First-principles data

Measurements on Co (Fm-3m) find a Young's modulus of 199.7 GPa (β (fcc), 298 K) and a C11 of 225 GPa (298 K). Measurements on Co (hcp, P63/mmc) find a shear modulus of 76.4 GPa. According to PBE, β-Co has an average DOS within approximately ±0.2 eV of the Fermi level of 1.169 states/eV per atom, an average Fermi velocity of 3.744 10⁵ m/s, a spin polarization ratio near the Fermi energy of -73.76 %, a Voigt–Reuss–Hill shear modulus of 100.7 GPa, a VRH Young's modulus of 261.1 GPa and a C11 of 293.4 GPa.